First-principles data

Compound & Space group & Case & Theory & Result & measured \\
\hline
CdZnSSe & #25 & - & r²SCAN & bulk modulus 64 GPa & - \\
Nb2O5 & Pmmn & - & r²SCAN & volume 14.0 Å³/atom & Nb2O5 (C2/c): volume 11.91 Å³/atom (diffraction) \\
Zn$_2$Sc$_2$AlGaO$_8$ & #6 & - & MACE-MPA-0 (machine-learned potential) & lowest optical phonon at the zone centre (negative if imaginary) 97.49 cm⁻¹ & - \\
ordered W$_{0.5}$Mo$_{0.5}$S$_2$ & #187 & ε$_{biax}$ = -1.5% in the (0001) plane & PBE+D3(BJ) & volume 16.9 Å³/atom & - \\
ordered Hf$_{0.25}$Zr$_{0.75}$O$_2$ & #47 & - & optB88-vdW & volume 11.2 Å³/atom & - \\
TaNb$_2$Ni$_9$ & #186 & - & GGA-PBE & largest spin moment on one atom 0.000 μB & - \\
ordered PdGe$_{0.5}$Si$_{0.5}$ & #31 & - & GGA-PBE & density of states within about 0.2 eV of the Fermi level 0.269 states/eV per atom & - \\
24R-carborundum & #160 & ε$_{biax}$ = +1% in the (0001) plane & GGA-PBEsol & lattice constant a 3.112 Å; lattice constant c 60.32 Å; density 3.159 g/cm³; mean distance to the nearest neighbour 1.892 Å; shortest distance from Si to its first shell of neighbours 1.891 Å; longest distance from Si to its first shell of neighbours 1.902 Å & unstrained SiC (27R, R3m): a = 3.08, c = 68 Å; unstrained SiC (phase not stated): density 3160 kg/m³ (293 K, high purity) \\
LiAsF6 & R-3 & - & HSE06@PBE & computed smallest direct gap 7.812 eV & - \\
PtCo2GaAl2 & Cmmm & - & PET-OMat-S (machine-learned potential) & lowest optical phonon at the zone centre (negative if imaginary) 119.4 cm⁻¹ & - \\
silver indium molybdate (AgInMo$_2$O$_8$) & #82 & - & CHGNet 0.3.0 (machine-learned potential) & elastic constant C11 112.0 GPa; elastic constant C12 75.96 GPa; elastic constant C13 53.93 GPa; elastic constant C33 65.85 GPa; elastic constant C44 3.69 GPa & - \\
2H-aluminium phosphide & - & - & r²SCAN & shear modulus (Hill average) 50.13 GPa; Young's modulus (Hill average) 126.9 GPa; elastic constant C11 164.3 GPa; elastic constant C12 61.52 GPa; elastic constant C13 43.85 GPa & - \\